formula	space group	case	method	remark	result	observed
ordered In₀.₂₅Ga₀.₇₅Se	P2₁/m	neutral Ga-site vacancy (V_{Ga}) (site 2 of 3), 32 atoms/cell	PBE+D3(BJ)	doubtful	total magnetic moment per cell 0.409 μB; largest local magnetic moment (spin contribution) 0.050 μB	-
C49 HfSi2	Cmcm	-	r2SCAN meta-GGA	-	unit cell dimension a 3.659 angstrom; b-axis lattice constant 14.59 angstrom; cell parameter along the c axis 3.640 angstrom	a = 3.677, b = 14.55, c = 3.649 Å (X-ray diffraction, on the paper's own axes)
WMo₂C₃	R32	-	PET-MAD-S 1.6 (machine-learned potential)	-	atomic volume 10 Å³ per atom	-
AgNiMn₂	P4/mmm	(110) surface plane, 8.1 Å thick film	DFT (PBE)	-	average nearest-neighbour interatomic distance 2.547 angstrom; height difference between the highest and lowest nuclei in the film 6.186 angstrom; closest atom–atom distance 2.390 angstrom	-
TiTaSi₂	Cmmm	-	MACE-MPA-0 (machine-learned potential)	-	atomic volume 15 Å³ per atom	-
CdGeBi₂	P4̄m2	-	DFT-LDA	-	density of states N(E) averaged over approximately EF ± 0.4 eV 0.471 states/eV per atom	-
ordered AlP₀.₈As₀.₂	R3m	neutral Al-site vacancy (V_{Al}) (site 3 of 5), 70 atoms/cell	DFT (PBE)	-	total magnetic moment per cell 2.992 μB; largest local magnetic moment (spin contribution) 0.264 μB	-
ordered Mg₀.₅Cd₀.₅Cl₂	C2/m	two-dimensional (2D) nanosheet, 1-layer	MACE-MPA-0+D3(BJ) (machine-learned potential)	-	cleaving energy 0.2 J m⁻²	-
monoclinic indium monoselenide	-	two-dimensional (2D) nanosheet, number of layers: 3	PBE+D3	-	calculated Eg (direct) 1.454 eV	bulk InSe (rhombohedral, R3m): smallest direct gap 1.35 eV
Cu₂Ti	Cmcm	(001) surface plane, 6.5 Å thick film	DFT-LDA	-	density of states N(E) averaged over approximately EF ± 0.2 eV 0.892 states/eV per atom	-
rutile molybdenum dioxide	P4₂/mnm	(100) surface plane, 11.7 Å thick film	DFT (PBEsol)	-	work function φ 4.7 eV	MoO2 (P21/c): work function 5.9 eV (photoemission spectroscopy)
ordered Sn₀.₂₅Si₁.₂₅Ge₀.₅C	P3m1	-	DFT (PBE)	-	unit cell dimension a 3.420 angstrom; cell parameter along the c axis 17.37 angstrom	-
Sn₃Mg₂O₈	P6₃mc	Mg-site Li (Li_{Mg}) (6-fold site), 1 out of 4	r2SCAN meta-GGA	-	unit cell dimension a 6.274 angstrom; cell parameter along the c axis 9.285 angstrom; mean distance between the dopant and its 6 nearest neighbours 2.189 angstrom; volume change per atom 0.424 %	-
wurtzite GaP	P63mc	neutral Ga interstitial, 36-atom cell	DFT (PBEsol)	-	maximum host-atom displacement 0.143 angstrom	-
fluorite-type barium chloride	-	(111) surface plane, 17.1 Å thick film	DFT (PBE)	-	CBM depth below vacuum 1.8 eV	-
Cu2GaAlO4	P-3m1	-	DFT (PBEsol)	-	enthalpy of formation -1.8 eV/atom	-
TiCdCu₂S₄	I4̄2m	neutral interstitial Ti (Tiᵢ), 32 atoms/cell	r2SCAN meta-GGA	doubtful: the moment doesn't fit the electron count, so bands are partly filled on this k-mesh	total magnetic moment per cell 1.778 μB; largest local magnetic moment (spin contribution) 0.423 μB	-
MoSeTe	P2₁/m	-	PBE+D3(BJ)	-	unit cell dimension a 6.142 angstrom; b-axis lattice constant 3.343 angstrom; cell parameter along the c axis 13.29 angstrom; calculated density 7.419 g/cc; average nearest-neighbour interatomic distance 2.615 angstrom; conventional unit cell angle β 97.06 degrees	-
InAs	-	(110) film, about 9 Å thick, with Sb for the outermost As	DFT (PBE)	-	ionisation energy 4.5 eV	-
InGaO₃	R3̄	-	DFT-LDA	-	calculated Eg (direct) 1.890 eV	InGaO3 (β-Ga2O3 type, C2/m): band gap 3.3 eV (approximate)
Sc6In2CN	Fm-3m	-	r2SCAN meta-GGA	-	incompressibility 109 GPa	-
Ga₂NAs	P3m1	(112̄0) surface plane, 5.4 Å thick film	r2SCAN meta-GGA	-	specific surface energy 0.4 J m⁻²	-
β-gallium selenide	P6₃/mmc	-	PBE+D3(BJ)	-	atomic volume 25 Å³ per atom	volume 24.24 Å³/atom (diffraction)
W₃Ta₂HfC₆	Pm	-	DFT (PBEsol)	-	calculated density 14.94 g/cc; average nearest-neighbour interatomic distance 2.172 angstrom; unit cell dimension a 5.400 angstrom; b-axis lattice constant 3.122 angstrom; cell parameter along the c axis 7.672 angstrom; conventional unit cell angle β 90.39 degrees	-
RuPd2NiGe2	P-4m2	Fe substituting for Pd, 1 in 8	r2SCAN meta-GGA	-	density of states N(E) averaged over approximately EF ± 0.4 eV 0.568 states/eV per atom; spin polarisation near the Fermi level -24.20 %; total magnetic moment per cell 5.192 μB; largest local magnetic moment (spin contribution) 3.162 μB	-
BaCoNiAs2	I-4m2	(100) surface, 4.0 Å film	DFT (PBEsol)	-	specific surface energy 0.9 J m⁻²	-
Mg3ZnO4	R-3m	(11-20) surface, 6.0 Å film	DFT (PBE)	-	ionisation energy 4.8 eV	-
wurtzite CuCl	P63mc	-	DFT (PBE)	-	calculated energy band gap 0.7 eV	CuCl (γ, cubic): band gap 3.4 eV (direct, at low temperature)
Ga3AsSb2	Imm2	(010) surface, 12.9 Å film	DFT-LDA	-	calculated Eg (direct) 0.227 eV	-
Hf₂CN	R3̄m	-	DFT (PBE)	-	density of states N(E) averaged over approximately EF ± 0.4 eV 0.212 states/eV per atom	-
Cr₂VO₆	P4₂/mnm	-	RPBE	-	calculated energy band gap 0.0 eV	-
Ag₃Li₃Cl₅Br	P3m1	neutral Ag-site vacancy (V_{Ag}) (site 2 of 3), 36 atoms/cell	HSE06 hybrid DFT	-	calculated largest gap near EF 2.878 eV; calculated electronic gap between occupied and empty levels 0.000 eV; total magnetic moment per cell 1 μB; largest local magnetic moment (spin contribution) 0.080 μB	-